Simulation summary

cadmium chloride (CdCl2), two-dimensional structure; GGA-PBEsol; nearest-neighbor distance averaged over all atoms: 2.631 Å; thickness t measured between outermost atomic centres: 2.876 Å; unit cell dimension a: 3.815 Å; average nearest-neighbor distance at the 3-coordinate Cl site: 2.631 Å
trigonal Mo2Se3Te (space group #156), +1% biaxial strain in (0001), no Poisson relaxation; PBE0@PBE; computed band gap Eg: 1.64 eV [experiment: Mo2Se3Te (alloy, P63/mmc): optical gap 1.42 eV (1 layer, photoluminescence peak)]
monoclinic MgZnO2 (space group #5); GGA-PBEsol; volume: 11.9 Å^3/atom
orthorhombic manganese telluride (MnTe) (space group #63), uniaxial strain ε = -1.2% along [010]; rev-vdW-DF2; total magnetic moment per atom: 0.00 μB/atom
TiVO4, sheet, -0.8% biaxial strain in its plane; GGA-PBEsol; nearest-neighbor distance averaged over all atoms: 1.927 Å; thickness t measured between outermost atomic centres: 1.966 Å; shortest Ti nearest-neighbour distance: 1.942 Å; distance from Ti to its farthest first-shell neighbor: 1.963 Å
trigonal CdZnSSe (space group #156); PET-OMat-S (machine-learned potential); GH: 20.89 GPa; VRH Young's modulus: 55.31 GPa; elastic stiffness coefficient c11: 76.79 GPa; elastic stiffness coefficient c12: 38.73 GPa; elastic stiffness coefficient c13: 34.50 GPa; elastic stiffness coefficient c33: 104.6 GPa
rhombohedral Hf2FePt3 (space group #166); GGA-PBEsol; volume: 16.1 Å^3/atom
cubic MgFe6O8 (space group #225); r2SCAN meta-GGA; largest local spin magnetic moment μ_spin: 3.450 μ_B
rhombohedral K2TeBr3I3 (space group #160); RPBE (remark: doubtful: it includes the strain energy of another functional's geometry); formation energy per atom: -0.87 eV per atom
PbZnO2 (space group P4mm); HSE06@PBE; computed band gap Eg: 2.85 eV
cubic cesium lead bromide; PBE+D3(BJ); computed smallest direct gap: 1.542 eV
tetragonal LaLuAl2O6 (space group #121); PET-OMat-S (machine-learned potential); volume: 10.6 Å^3/atom
orthorhombic SiGe (space group #51), -0.5% equibiaxial strain in (001); GFN1-xTB (tight binding) (remark: without LO-TO splitting); ω_max(Γ): 437 cm-1 [experiment: Si0.5Ge0.5 (diamond-type random alloy, Fd-3m): highest zone-centre phonon 490 cm⁻¹ (film, 300 K, Raman scattering)]
tetragonal LaFeO2S (space group #123); WC (remark: doubtful: it includes the strain energy of another functional's geometry); formation energy per atom: -1.87 eV per atom
α-lead(II) oxide, -1% equibiaxial strain in (001); PET-OMat-S+D3(BJ) (machine-learned potential) (remark: without LO-TO splitting); ω_max(Γ): 414 cm-1
WNI, two-dimensional structure; GGA-PBEsol (remark: doubtful); workfunction: 5.12 eV
orthorhombic OsPAs (space group #31); MACE-MPA-0 (machine-learned potential); lowest zone-center optical phonon frequency (negative if imaginary): 119.5 cm-1
trigonal Hf5S8Se2 (space group #164); GGA-PBEsol (remark: doubtful: it includes the strain energy of another functional's geometry); formation energy per atom: -1.63 eV per atom
α-cristobalite SiO2 (space group P41212); GLLB-SC; electron band mass: 0.58 m_0 [experiment: SiO2 (amorphous): electron mass 0.5 m_e (film, tunnelling effective mass, thermally grown thin oxide, Fowler-Nordheim tunnelling)]
tetragonal strontium aluminum niobate (Sr2AlNbO6) (space group #123); PET-OMat-S (machine-learned potential); volume: 12.5 Å^3/atom
trigonal Ta3Cr8Al (space group #156); GGA-PBE; volume: 13.6 Å^3/atom
orthorhombic TaW2Mo (space group #47); GGA-PBE; volume: 16.5 Å^3/atom
tetragonal KLaMg2O4 (space group #123), -1.5% equibiaxial strain in (001); GGA-PBEsol (remark: doubtful); hole effective mass mh* harmonically averaged over directions: 1.538 m_0
trigonal Ga2AlPAs2 (space group #156), +1.5% equibiaxial strain in (11-20); r2SCAN meta-GGA; unit cell dimension a: 3.998 Å; unit-cell parameter c: 9.846 Å; density: 4.279 g/cm^3; nearest-neighbor distance averaged over all atoms: 2.425 Å; shortest Ga nearest-neighbour distance: 2.398 Å; distance from Ga to its farthest first-shell neighbor: 2.475 Å